Calculated properties

Task: estimate the LDA result for Cd₄HgSe₅ (R3m) (at a pressure of 4 GPa).
Answer: V/N 26.0 Å³/atom

Task: estimate the PET-OMAD-S (machine-learned potential) result for LaAuO₂ (R3̄m) (at a pressure of 4 GPa).
Answer: V/N 18.4 Å³/atom

Task: estimate the GGA-PBEsol result for Al₂NP (Pmn2₁).
Answer: V/N 14.6 Å³/atom

Task: estimate the LDA result for bismuth selenobromide (P2₁/m).
Answer: V/N 30.5 Å³/atom

Task: estimate the r²SCAN result for GaAl₂P₂Sb (Imm2).
Answer: V/N 23.1 Å³/atom

Q: What does r²SCAN give for CdHgSSe (Pmm2)?
A: The V/N is 27.4 Å³/atom.

Q: What does LDA give for TiAgCu₂ (Fm3̄m)?
A: The V/N is 13.3 Å³/atom.

Task: estimate the r²SCAN result for 2H-ScCuO₂ (under uniaxial strain of -1% in the [0001] direction).
Answer: V/N 12.7 Å³/atom
When unstrained ScCuO2 (P63/mmc) is measured, the volume is 12.79 Å³/atom (300 K, diffraction).

Task: estimate the vdW-DF2 result for CaRuRhAs₂ (I4̄m2) (remark: doubtful: it relaxed to a cell whose proportions differ from the given one's by over 8%).
Answer: V/N 20.8 Å³/atom

Task: estimate the HSE result for TiTaCo2Si2 (Amm2) (-3.6% biaxial strain in the (010) plane).
Answer: V/N 12.6 Å³/atom

Q: What does GGA-PBEsol give for Sr3CaF8 (I4/mmm)?
A: The V/N is 15.2 Å³/atom.

Q: What does HSE give for La2Ag2O5 (C2/m) (at 2 GPa)?
A: The V/N is 14.9 Å³/atom.

Task: estimate the r²SCAN result for Al5N3O3 (Pmm2).
Answer: V/N 11.3 Å³/atom

Q: What does GGA-PBEsol give for TaRhCoCu (F-43m)?
A: The V/N is 13.1 Å³/atom.

Q: What does PET-MAD-S 1.6 (machine-learned potential) give for HfVCSi (Pmn21)?
A: The V/N is 13.6 Å³/atom.

Q: What does r²SCAN give for KBaP (F4̄3m)?
A: The V/N is 37.1 Å³/atom.

Task: estimate the PET-MAD-S 1.6 (machine-learned potential) result for PdCoO₂ delafossite.
Answer: V/N 10.2 Å³/atom

Q: What does B1WC give for SnGeTe₂ (Pm)?
A: The V/N is 29.0 Å³/atom.

Q: What does r2SCAN+D3(BJ) give for magnesium metagermanate (P2₁/m) ((001) in-plane biaxial strain of +2.4%)?
A: The V/N is 12.2 Å³/atom.
Measurements on unstrained MgGeO3 (C2/c) find a volume of 10.88 Å³/atom (293 K, diffraction).

Q: What does HSE give for LaCu₄In (F4̄3m)?
A: The V/N is 17.1 Å³/atom.

Q: What does HSE give for RbCO₃ (R3̄c) ((112̄0) in-plane biaxial strain of -1.2%)?
A: The V/N is 20.5 Å³/atom.
As measured, unstrained RbCO3 (P21/c) has a volume of 15.37 Å³/atom (diffraction).

Q: What does r2SCAN-L give for EuGe2-type barium disilicide?
A: The V/N is 25.4 Å³/atom.
Measurements on BaSi2 (P-3m1) find a volume of 25.20 Å³/atom (diffraction).

Task: estimate the GGA-PBEsol result for Sn₄N (Cmmm).
Answer: V/N 22.4 Å³/atom

Q: What does PET-OMAD-S (machine-learned potential) give for MgCdGe₂P₄ (I4̄)?
A: The V/N is 22.0 Å³/atom.